Calculated properties

Q: What does vdW-DF2 give for hexagonal La2O3 (P-3m1)?
A: The bulk modulus is 107 GPa.
In the lab, La2O3 (P-3m1) shows a bulk modulus of 113 GPa (powder, high-pressure equation of state).

Task: estimate the vdW-DF2 result for BaMn2P2 (I4/mmm, #139).
Answer: bulk modulus 49 GPa

Q: What does r²SCAN+D3 give for C14 TiCr2?
A: The bulk modulus is 218 GPa.
Experimentally, it has a bulk modulus of 159 GPa (C14).

Task: estimate the LAK result for Nb2CAs MAX phase.
Answer: bulk modulus 203 GPa
Measurements on it find a bulk modulus of 224 GPa (295 K, synchrotron X-ray diffraction in a diamond anvil cell to 41 GPa).